DFT results

K3BiV2O8 (P-3m1) by PBE+U → largest spin moment on one atom 0.000 μB
AgMnGe2O6 (P2) by PBE+U → largest spin moment on one atom 3.980 μB
rhombohedral bismuth ferrite, +1.5% biaxial strain in the (0001) plane by PBE+U → largest spin moment on one atom 4.132 μB; vs observed: unstrained BiFeO3 (rhombohedrally distorted perovskite, R3c): ordered moment = 4.11 μB (single crystal, for Fe)
AlFeLa₂O₆ (P4/mmm) by r2SCAN+rVV10 → largest spin moment on one atom 4.129 μB
MnSb₂Se₄ (C2/m), spins ferromagnetic by LDA → largest spin moment on one atom 4.135 μB
CeLaO₃ (P3m1), +1.6% biaxial strain in the (0001) plane by PBEsol → largest spin moment on one atom 0.845 μB, energy relative to the unstrained cell 5.105 meV/atom, mean in-plane stress, positive in tension 3.424 GPa
Mn₂SiO₄ (manganese orthosilicate) (Fd3̄m) by rSCAN (remark: not the ground state) → largest spin moment on one atom 4.520 μB; vs observed: Mn2SiO4 (orthorhombic, Pnma): ordered moment = 5 μB (for Mn, 4.2 K)
SnMn₂O₅ (Cmcm) by PBE+U → largest spin moment on one atom 3.860 μB
NaFeAs (sodium iron arsenide) (P4/nmm), -2% biaxial strain in the (001) plane by PBE → largest spin moment on one atom 1.687 μB, energy relative to the unstrained cell 4.412 meV/atom, mean in-plane stress, positive in tension -1.965 GPa; vs observed: NaFeAs (P4/nmm): ordered moment = 0.1 μB (for Fe, roughly, in the orthorhombic phase that forms on cooling)
VOBr, sheet, +4% biaxial strain in its plane by optB86b-vdW+U → largest spin moment on one atom 1.925 μB
Fe₃VNa₄O₈ (C2/m) by r2SCAN → largest spin moment on one atom 4.090 μB
VCl₃ (vanadium(III) chloride) (R3̄), +1.5% biaxial strain in the (0001) plane, other dimensions held by rVV10 (remark: not the ground state) → largest spin moment on one atom 1.667 μB, energy relative to the unstrained cell 2.055 meV/atom, mean in-plane stress, positive in tension 0.930 GPa
MnTiSr₂O₆ (P4/mmm), +2% uniaxial strain along [100] by PBE (remark: not the ground state) → largest spin moment on one atom 2.565 μB
FeF₃ (iron(III) fluoride) (Pm3̄m), +1.6% biaxial strain in the (001) plane by LDA → largest spin moment on one atom 4.270 μB, energy relative to the unstrained cell 3.239 meV/atom, mean in-plane stress, positive in tension 3.152 GPa; vs observed: unstrained FeF3 (pyrochlore, Fd-3m): ordered moment = 3.32 μB (for Fe, neutron diffraction)
TaCoSr₄O₈ (Cmmm) by r2SCAN → largest spin moment on one atom 0.000 μB
AgCrS₂ (silver chromium disulfide) (P3̄m1), on the lattice of NaCrS2 by LDA+U → largest spin moment on one atom 2.990 μB; vs observed: unstrained AgCrS2 (R3m): ordered moment = 2.66 μB (for Cr, 1.5 K, neutron powder diffraction)
Sb2RuFeO6 (C2/m) by HSE03 → largest spin moment on one atom 4.001 μB
RuLaBa₂O₆ (R3̄) by LDA → largest spin moment on one atom 1.866 μB; vs observed: RuLaBa2O6 (P-1): ordered moment = 1.96 μB (powder, for Ru, neutron diffraction)
SbMnO3 (I4mm) by vdW-DF-cx → largest spin moment on one atom 3.239 μB
SrCr2Ge2O8 (P-3) by r2SCAN → largest spin moment on one atom 2.780 μB
Mn₄LaRbAs₄ (C2/m), +6.75% shear strain between [010] and [001] by PBE → largest spin moment on one atom 3.438 μB, energy relative to the unstrained cell 10.31 meV/atom, shear stress 2.287 GPa
ZnMnPCl, 2D slab by PBEsol (remark: not the ground state) → largest spin moment on one atom 4.249 μB
V₂K₂O₃F₂ (C2/m) by PBE+U → largest spin moment on one atom 1.840 μB
corundum-type chromia, at 7.5 GPa by PBE → largest spin moment on one atom 2.483 μB; vs observed: Cr2O3 (R-3c) at ambient pressure: ordered moment = 2.8 μB (for Cr, 4.2 K)